Computed values

HSE03 gives ReO3-type CaF<sub>6</sub>Zr a theoretical minimum direct energy gap of 9.014 eV.
HISS gives the (11-20) facet of ClHOSr (P6<sub>3</sub>mc) (film 4.1 angstroms in thickness) a theoretical minimum direct energy gap of 6.461 eV.
r2SCAN meta-GGA gives the (010) surface of Cd2HgS3 (Cmc21) (3.6 Å film) a theoretical minimum direct energy gap of 1.939 eV.
r2SCAN meta-GGA predicts that the (100) facet of InN<sub>3</sub>Sc<sub>2</sub> (P4/nmm) (film 6.4 angstroms in thickness) has a theoretical minimum direct energy gap of 0.158 eV.
r2SCAN+SOC predicts that the (100) surface of Ca2HfO4 (Pbam) (8.5 Å film) has a theoretical minimum direct energy gap of 2.781 eV.
HSE06 hybrid DFT predicts that a slab model of the (110) surface of Cd<sub>2</sub>Se<sub>3</sub>Zn (thickness ≈ 8 Å, indexed as {21-30} in the underlying hexagonal cell, Te substituted for the outermost Se) has a theoretical minimum direct energy gap of 2.606 eV.
r2SCAN meta-GGA gives the (010) facet of CdHg<sub>2</sub>Se<sub>3</sub> (Cc) (film 13.0 angstroms in thickness) a theoretical minimum direct energy gap of 0.749 eV.
HSE06 hybrid DFT predicts that BeCu2Br4 (I-42m) has a theoretical minimum direct energy gap of 3.560 eV and an orientationally averaged effective hole mass (harmonic average) of 1.112 m_0.
HISS gives a nanosheet of InSbTe<sub>3</sub> (Pnma) (1L) a theoretical minimum direct energy gap of 1.651 eV and an orientationally averaged effective hole mass (harmonic average) of 0.339 m_0.
r2SCAN+D3(BJ)-ATM gives the (100) surface of BaNb2O6 (Pbam) (12.1 Å film) a theoretical minimum direct energy gap of 3.437 eV. Experimentally, bulk BaNb2O6 (C2221) has a band gap of 3.84 eV (powder, diffuse reflectance).
DFT (PBEsol) gives the (11-20) surface of KScSeTe (R3m) (6.1 Å film) a theoretical minimum direct energy gap of 0.949 eV.
HSE06 hybrid DFT predicts that the (101) facet of AuGaSe<sub>2</sub> (P4<sub>2</sub>/m) (film 4.4 angstroms in thickness) has a theoretical minimum direct energy gap of 3.006 eV.